PBE+D3(BJ) gives GeN2Zn (P-6m2) (8 GPa) a unit-cell parameter a of 3.208 Å, a c-axis length of 5.298 Å, a D_calc of 5.839 g/cm^3, a mean distance to the closest neighbouring atom of 1.852 Å, a shortest Zn–X distance (X in the first shell) of 1.852 Å and a longest Zn bond length in the first coordination shell of 1.852 Å.
PBE+D3(BJ) predicts that 2H-S2Sn (biaxially strained by -2.4% in the (0001) plane) has a unit-cell parameter a of 3.579 Å, a c-axis length of 5.916 Å, a D_calc of 4.625 g/cm^3, a mean distance to the closest neighbouring atom of 2.559 Å, a shortest Sn–X distance (X in the first shell) of 2.559 Å and a longest Sn bond length in the first coordination shell of 2.559 Å. Experimentally, unstrained S2Sn (P-3m1) has a = 3.649 Å (powder X-ray diffraction). Experimentally, unstrained S2Sn (berndtite, P-3m1) has a density of 4.5 g/cm³ (synthetic).
GGA-PBE predicts that Sc2GaAlN4 (R3m) (at 3 GPa) has a unit-cell parameter a of 3.075 Å, a c-axis length of 29.88 Å, a D_calc of 4.941 g/cm^3, a mean distance to the closest neighbouring atom of 2.150 Å, a shortest Al–X distance (X in the first shell) of 2.102 Å and a longest Al bond length in the first coordination shell of 2.104 Å.
GGA-PBEsol predicts that L11 CuNi (R-3m) has a unit-cell parameter a of 2.471 Å, a c-axis length of 12.19 Å, a D_calc of 9.446 g/cm^3, a mean distance to the closest neighbouring atom of 2.471 Å, a shortest Cu–X distance (X in the first shell) of 2.471 Å and a longest Cu bond length in the first coordination shell of 2.483 Å.
GGA-PBEsol gives CoNi3Pt2Si6 (P4mm) a unit-cell parameter a of 3.228 Å, a c-axis length of 14.28 Å, a D_calc of 8.858 g/cm^3 and a mean distance to the closest neighbouring atom of 2.327 Å.
PBE+D3(BJ) predicts that SSe3SnTi (P3m1) has a unit-cell parameter a of 3.652 Å, a c-axis length of 11.77 Å, a D_calc of 5.321 g/cm^3 and a mean distance to the closest neighbouring atom of 2.592 Å.
GGA-PBE gives cubic SrF2 (Fm-3m) a unit-cell parameter a of 5.857 Å, a D_calc of 4.153 g/cm^3 and a mean distance to the closest neighbouring atom of 2.536 Å. Experiment gives it a = 5.8 Å (fluorite type) and a density of 4.24 g/cm³ (fluorite).
r²SCAN gives HfTiZr2O8 (I-42m) (+0.75% uniaxial strain along [001]) a unit-cell parameter a of 5.025 Å, a c-axis length of 10.48 Å, a D_calc of 6.734 g/cm^3, a mean distance to the closest neighbouring atom of 1.981 Å, a shortest Ti–X distance (X in the first shell) of 1.856 Å and a longest Ti bond length in the first coordination shell of 1.856 Å.
PBE+D3(BJ) predicts that CO4Si (Cmmm) (3 GPa) has a unit-cell parameter a of 5.958 Å, a b of 6.182 Å, a c-axis length of 2.420 Å, a D_calc of 3.879 g/cm^3, a mean distance to the closest neighbouring atom of 1.626 Å and a shortest Si–X distance (X in the first shell) of 1.671 Å.
GGA-PBE gives Mn9Si2Sn3Tm3 (P-62m) a unit-cell parameter a of 9.373 Å and a c-axis length of 3.711 Å.
r²SCAN gives Bi2RuFeO6 (R3) a unit-cell parameter a of 5.626 Å, a c-axis length of 13.71 Å, a D_calc of 8.891 g/cm^3, a mean distance to the closest neighbouring atom of 2.079 Å, a shortest Fe–X distance (X in the first shell) of 1.975 Å and a longest Fe bond length in the first coordination shell of 2.121 Å.
GGA-PBEsol predicts that Ge3Si5 (P3m1) has a unit-cell parameter a of 3.893 Å, a c-axis length of 12.85 Å, a D_calc of 3.528 g/cm^3, a mean distance to the closest neighbouring atom of 2.384 Å, a shortest Si–X distance (X in the first shell) of 2.367 Å and a longest Si bond length in the first coordination shell of 2.421 Å.
PBE+D3(BJ) predicts that tetragonal AgI (P4/nmm) has a unit-cell parameter a of 4.391 Å, a c-axis length of 6.256 Å, a D_calc of 6.463 g/cm^3, a mean distance to the closest neighbouring atom of 2.893 Å, a shortest I–X distance (X in the first shell) of 2.893 Å and a longest I bond length in the first coordination shell of 2.893 Å. As measured, AgI (β) has a density of 5.67 g/cm³ (β form or βγ mixture at ordinary temperature).
r²SCAN+D3(BJ) predicts that PtTe2 (P-3m1) (+1% strain applied along the [0001] axis) has a unit-cell parameter a of 4.035 Å, a c-axis length of 5.296 Å, a D_calc of 10.01 g/cm^3, a mean distance to the closest neighbouring atom of 2.699 Å, a shortest Pt–X distance (X in the first shell) of 2.699 Å and a longest Pt bond length in the first coordination shell of 2.699 Å. When unstrained PtTe2 (CdI2 type, P-3m1) is measured, the density is 9.8 g/cm³ (single crystal, slightly Pt-deficient, trace S, hydrostatic weighing). When unstrained PtTe2 (trigonal 1T (CdI2 type), P-3m1) is measured, a = 4.025, c = 5.224 Å (single crystal, X-ray diffraction).
GGA-PBE gives BaCu3Ga4 (P4/mmm) a unit-cell parameter a of 4.333 Å, a c-axis length of 8.255 Å, a D_calc of 6.501 g/cm^3 and a mean distance to the closest neighbouring atom of 2.669 Å.
PBE+D3(BJ) predicts that Se4SnTi (P2/m) (4 GPa) has a unit-cell parameter a of 5.547 Å, a b of 3.586 Å, a c-axis length of 6.500 Å, a D_calc of 6.196 g/cm^3, a mean distance to the closest neighbouring atom of 2.569 Å and a Ti-site bond length averaged over the 6 nearest neighbours of 2.547 Å.
GGA-PBEsol predicts that C3Ta2Ti (C2/m) (-3% strain applied along the [100] axis) has a unit-cell parameter a of 13.16 Å, a b of 3.128 Å, a c-axis length of 6.238 Å, a D_calc of 11.81 g/cm^3, a mean distance to the closest neighbouring atom of 2.127 Å and a shortest C–X distance (X in the first shell) of 2.101 Å.
GGA-PBEsol predicts that MoRu (Amm2) has a unit-cell parameter a of 4.373 Å, a b of 2.678 Å, a c-axis length of 24.58 Å, a D_calc of 11.37 g/cm^3, a mean distance to the closest neighbouring atom of 2.667 Å and a shortest Ru–X distance (X any atom) of 2.646 Å.
rev-vdW-DF2 predicts that B6N5P (R32) (at 2 GPa) has a unit-cell parameter a of 4.563 Å, a c-axis length of 19.47 Å, a D_calc of 2.353 g/cm^3, a mean distance to the closest neighbouring atom of 1.498 Å, a shortest B–X distance (X in the first shell) of 1.422 Å and a longest B bond length in the first coordination shell of 1.522 Å.
GGA-PBE gives PdNiGe2 (Pmn21) (+3% uniaxial strain along [010]) a unit-cell parameter a of 3.428 Å, a b of 5.847 Å, a c-axis length of 6.115 Å, a D_calc of 8.411 g/cm^3, a mean distance to the closest neighbouring atom of 2.443 Å and a shortest Ni–X distance (X in the first shell) of 2.439 Å.
GGA-PBEsol predicts that Al4O7Sr (C2/c) has a unit-cell parameter a of 13.09 Å, a b of 9.050 Å, a c-axis length of 5.549 Å, a D_calc of 3.241 g/cm^3, a mean distance to the closest neighbouring atom of 1.814 Å and a β (conventional cell) of 106.6 °. Measurements on Al4O7Sr (C2/c) find a = 13.039, b = 9.011, c = 5.536 Å (crystal structure refinement, on the paper's own axes). Measurements on Al4O7Sr (β, orthorhombic, Cmme) find a density of 4.84 g/cm³ (single crystal, X-ray density, phase prepared at high pressure).
GGA-PBEsol gives NbO4V (Pmn2_1) (+1.5% strain applied along the [010] axis) a unit-cell parameter a of 2.974 Å, a b of 9.507 Å, a c-axis length of 4.631 Å, a D_calc of 5.272 g/cm^3, a mean distance to the closest neighbouring atom of 1.919 Å and a shortest Nb–X distance (X in the first shell) of 1.865 Å.
GGA-PBE gives InNaO2 (R-3m) a unit-cell parameter a of 3.286 Å, a c-axis length of 16.61 Å, a D_calc of 5.448 g/cm^3, a mean distance to the closest neighbouring atom of 2.295 Å, a shortest O–X distance (X in the first shell) of 2.237 Å and a longest O bond length in the first coordination shell of 2.471 Å. In experiments on it, a = 3.235, c = 16.35 Å (CsCl2I type).
GGA-PBEsol gives GeMoSi (I4mm) a unit-cell parameter a of 3.245 Å, a c-axis length of 8.010 Å, a D_calc of 7.741 g/cm^3 and a mean distance to the closest neighbouring atom of 2.618 Å.